DFT results

Formula	Space group	Case	Method	Calculated direct gap Eg,dir [eV]	measured
C6H6S6	P21/c, #14	pressure: 1.5 GPa	rVV10	2.066	-
AuAlGeSe4	I-4, #82	-	HSE	1.901	-
chalcopyrite copper aluminium ditelluride	-	-	r²SCAN	1.666	band gap = 2.06 eV
C2H4N2Te2	P21/c, #14	-	evGW0@r²SCAN	2.944	-